Simulation summary

compound & symmetry & case & experimental value & theory & result \\
\hline
Ba3SrAu2O4Br2 & Cm & - & - & optB88-vdW & calculated lowest direct bandgap 2.537 eV \\
hexagonal lanthanum indate & No. 194 & +2.4% biaxial strain in the (0001) plane, other dimensions held & - & HSE06 & calculated lowest direct bandgap 3.741 eV; energy relative to the unstrained structure 15.90 meV per atom; direction-averaged in-plane stress σ$_{ip}$ (positive for tension) 6.779 GPa \\
tetragonal VNO & No. 109 & on the lattice of NbNO & - & PBEsol & calculated lowest direct bandgap 0.668 eV \\
CsLaO2 & P63/mmc & - & - & LDA & calculated lowest direct bandgap 2.857 eV \\
RbAg2H3 & Immm & - & - & DD-PBE0 & calculated lowest direct bandgap 2.440 eV \\
rhombohedral ScNaS$_2$ & No. 166 & - & - & PBEsol & calculated lowest direct bandgap 2.387 eV \\
rhombohedral B$_5$PAsSb$_3$ & No. 160 & -1.5% biaxial strain in the (10-10) plane & - & HSE06 & calculated lowest direct bandgap 1.697 eV; energy relative to the unstrained structure 7.104 meV per atom; direction-averaged in-plane stress σ$_{ip}$ (positive for tension) -4.945 GPa \\
rhombohedral SnMgBr$_6$ & No. 148 & -1.5% biaxial strain in the (0001) plane & - & HISS+SOC & calculated lowest direct bandgap 2.744 eV; energy relative to the unstrained structure 1.566 meV per atom; direction-averaged in-plane stress σ$_{ip}$ (positive for tension) -0.618 GPa \\
trigonal LaLi$_2$AgP$_2$ & No. 164 & on the lattice of NaLi2LaP2 & - & HSE06 & calculated lowest direct bandgap 1.022 eV \\
tetragonal lanthanum oxybromide & No. 129 & - & optical gap = 5.35 eV (powder, diffuse reflectance edge) & M06-2X & calculated lowest direct bandgap 8.021 eV \\
hexagonal platinum disulfide & No. 186 & - & - & v2-sregTM & calculated lowest direct bandgap 1.167 eV \\
cubic RuLaNaH$_6$ & No. 216 & - & - & DD-RSH-CAM+SOC & calculated lowest direct bandgap 4.837 eV \\
orthorhombic magnesium titanate & No. 63 & on the lattice of MgGeO3 & unstrained MgTiO3 (geikielite, R-3): band gap = 3.7 eV & HSE06 & calculated lowest direct bandgap 3.574 eV \\
rhombohedral IGZO & No. 160 & -0.5% biaxial strain in the (10-10) plane & unstrained InGaZnO4 (R-3m): band gap = 3.5 eV (single crystal) & HSE06 & calculated lowest direct bandgap 2.977 eV \\
triclinic InSeH & No. 1 & - & - & evGW0@r2SCAN & calculated lowest direct bandgap 2.492 eV \\
orthorhombic ordered Ge$_{0.75}$Si$_{0.25}$O$_2$ & No. 71 & on the lattice of Sn3SiO8 & - & r2SCAN & calculated lowest direct bandgap 0.501 eV \\